DFT results

With r2SCAN+rVV10+SOC, we obtain for tetragonal HgCd<sub>4</sub>SeTe<sub>4</sub> in I-4m2, No. 119 an atomic volume of 33.2 Å^3/atom.
With DFT-LDA, we obtain for hexagonal hafnium indium gallium carbide (Hf<sub>4</sub>InGaC<sub>2</sub>) in P-6m2, No. 187 a formation energy of -0.82 eV atom⁻¹.
With MACE-MPA-0 (machine-learned potential), we obtain for monoclinic La<sub>3</sub>AsP in C2/m, No. 12 a formation energy of -1.21 eV atom⁻¹.
With rSCAN, we obtain for CaF2-type chromium dioxide a calculated band gap of 0.67 eV.
With r2SCAN meta-GGA, we obtain for trigonal potassium calcium bismuth iodide (KCaBiI<sub>6</sub>) in P312, No. 149 (-0.8% biaxial strain in the (0001) plane) a lowest zone-centre optic mode frequency (negative when imaginary) of 19.57 cm^-1, a one-third of the trace of the high-frequency dielectric tensor of 3.857, a polarization-averaged long-wavelength refractive index of 1.964 and an optical anisotropy Δn (n<sub>e</sub> − n<sub>o</sub>) of -0.135.
Calculations on melonite (nickel ditelluride) with PET-OMAD-S (machine-learned potential) yield an incompressibility of 67 GPa. In experiments on NiTe2 (P-3m1), the bulk modulus is 53.3 GPa (synchrotron powder XRD at room temperature).
Calculations on trigonal MgKSbCl<sub>6</sub> in P312, No. 149 with DFT (PBEsol) yield a lowest zone-centre optic mode frequency (negative when imaginary) of 32.15 cm^-1, a one-third of the trace of the high-frequency dielectric tensor of 3.145, a polarization-averaged long-wavelength refractive index of 1.774 and an optical anisotropy Δn (n<sub>e</sub> − n<sub>o</sub>) of -0.168.
Calculations on tetragonal PbZnCuAgSe<sub>4</sub> in I-4, No. 82 with HSE12 (remark: doubtful) yield a calculated direct gap E<sub>g</sub>,dir of 0.408 eV.
Calculations on monoclinic Sr<sub>2</sub>Si<sub>2</sub>As<sub>3</sub>P in C2, No. 5 with r2SCAN meta-GGA yield a one-third of the trace of the high-frequency dielectric tensor of 9.153 and a polarization-averaged long-wavelength refractive index of 3.025.
Calculations on monoclinic barium platinum phosphide (Ba<sub>4</sub>PtP) in P2/m, No. 10 with DFT (PBEsol) yield a DOS within ~0.2 eV of E<sub>F</sub> of 0.677 states/eV per atom, a VRH shear modulus G of 5.02 GPa, an E<sub>Hill</sub> of 13.45 GPa, a Hill-averaged Poisson ratio of 0.340, a polycrystalline longitudinal elastic wave velocity v<sub>l</sub> of 2.096 km s⁻¹ and a transverse elastic wave velocity in the polycrystal of 1.033 km s⁻¹.
Calculations on rhombohedral cesium potassium zinc phosphide (Cs<sub>2</sub>K<sub>2</sub>ZnP<sub>2</sub>) in R-3m, No. 166 (+0.75% biaxial strain in the (11-20) plane) with DFT (PBEsol) yield a lowest zone-centre optic mode frequency (negative when imaginary) of 40.48 cm^-1.
Calculations on orthorhombic tin arsenide (SnAs<sub>3</sub>) in Pmm2, No. 25 with DFT (PBEsol) yield an a-axis length of 3.920 Å, a unit-cell edge length b of 5.531 Å, a length of lattice vector c of 4.072 Å, a density ρ of 6.460 g/cc and an average nearest-neighbor distance ⟨d<sub>NN</sub>⟩ of 2.638 Å.
With optPBE-vdW, we obtain for WTiRuNi in Pmmm an atomic volume of 14.2 Å^3/atom.
With r2SCAN meta-GGA, we obtain for Hf2Ti2CN2 in Imm2 a DOS within ~0.2 eV of E<sub>F</sub> of 0.523 states/eV per atom.
Calculations on Ag5Pd in P-62m (on the lattice of Ag5In) with r2SCAN meta-GGA yield a lowest zone-centre optic mode frequency (negative when imaginary) of 61.07 cm^-1.
With r2SCAN meta-GGA, we obtain for GaAl5N5As in Cm a density ρ of 3.996 g/cc, an average nearest-neighbor distance ⟨d<sub>NN</sub>⟩ of 1.944 Å, an a-axis length of 13.89 Å, a unit-cell edge length b of 3.260 Å, a length of lattice vector c of 6.594 Å and a β angle of the conventional unit cell of 103.3 deg.
Calculations on orthorhombic calcium germanide (CaGe) in Cmcm, No. 63 (+3% biaxial strain in the (001) plane, other dimensions held) with MACE-MPA-0 (machine-learned potential) yield a total energy per atom referenced to zero strain of 14.72 meV per atom and an average in-plane stress (tensile positive) of 2.905 GPa.
With r2SCAN meta-GGA, we obtain for orthorhombic lutetium manganese nickel silicide (Lu<sub>2</sub>Mn<sub>3</sub>NiSi<sub>4</sub>) in C222, No. 21 a DOS within ~0.2 eV of E<sub>F</sub> of 0.527 states/eV per atom, a spin polarisation near the Fermi level of -17.32 % and a largest atomic spin magnetic moment of 3.046 μB.
Calculations on rhombohedral SbGa<sub>4</sub>As<sub>5</sub> in R3m, No. 160 with PET-OMat-S (machine-learned potential) yield an atomic volume of 25.9 Å^3/atom.
Calculations on A15 vanadium-gallium (+3% biaxial strain in the (001) plane) with HSE06 hybrid DFT yield a calculated band gap of 0.00 eV. In the lab, unstrained V3Ga (Pm-3n) shows a band gap of 0 eV (a metal, no gap).
With DFT (PBEsol), we obtain for orthorhombic intermetallic Li<sub>2</sub>Cu<sub>3</sub>Ni<sub>3</sub> in Fmmm, No. 69 a formation energy of 0.03 eV atom⁻¹.
Calculations on tetragonal magnesium copper aluminum selenide (Mg<sub>2</sub>CuAlSe<sub>4</sub>) in I-42m, No. 121 (-3% biaxial strain in the (100) plane) with DFT (PBEsol) yield a calculated direct gap E<sub>g</sub>,dir of 1.423 eV.
Calculations on alpha-oxygen in C2/m, No. 12 (at 4.5 GPa) with rev-vdW-DF2 yield a largest atomic spin magnetic moment of 0.813 μB.
Calculations on Zr3Pd4As4 in I-42m with evGW@r2SCAN yield a calculated band gap of 0.95 eV.
Calculations on rhombohedral cadmium zinc telluride (Cd<sub>4</sub>ZnTe<sub>5</sub>) in R3m, No. 160 with Stillinger-Weber (force field) yield an incompressibility of 45 GPa.
Calculations on cassiterite (stannic oxide) with HSE06 hybrid DFT yield a calculated band gap of 2.90 eV. When it is measured, the band gap is 3.62 eV (300 K).
Calculations on monoclinic barium indium arsenide (Ba<sub>3</sub>In<sub>2</sub>As<sub>4</sub>) in C2/c, No. 15 with r2SCAN meta-GGA yield a formation energy of -1.09 eV atom⁻¹.
Calculations on tetragonal indium aluminum selenide (InAlSe<sub>2</sub>) in I4/mcm, No. 140 with SCAN+rVV10 yield a DOS within ~0.4 eV of E<sub>F</sub> of 0.111 states/eV per atom.
Calculations on PdAs2 in C2/c with r2SCAN meta-GGA yield a transverse elastic wave velocity in the polycrystal of 2.556 km s⁻¹ and a θ<sub>D</sub>^el of 312.7 K.
With r2SCAN meta-GGA, we obtain for orthorhombic HfSSe in Pnma, No. 62 a θ<sub>D</sub>^el of 271.5 K.
With LC-ωPBE, we obtain for cubic barium lutetium iron oxide (Ba<sub>2</sub>LuFeO<sub>6</sub>) in Fm-3m, No. 225 (remark: not the ground state) a VRH shear modulus G of 99.30 GPa, an E<sub>Hill</sub> of 247.8 GPa, an elastic stiffness c11 of 302.8 GPa, an elastic stiffness c12 of 93.95 GPa, an elastic stiffness c44 of 96.03 GPa and a largest atomic spin magnetic moment of 2.607 μB.
With DFT (PBEsol), we obtain for monoclinic Y<sub>4</sub>Te<sub>3</sub>SeS<sub>3</sub> in C2, No. 5 a one-third of the trace of the high-frequency dielectric tensor of 9.193 and a polarization-averaged long-wavelength refractive index of 3.032.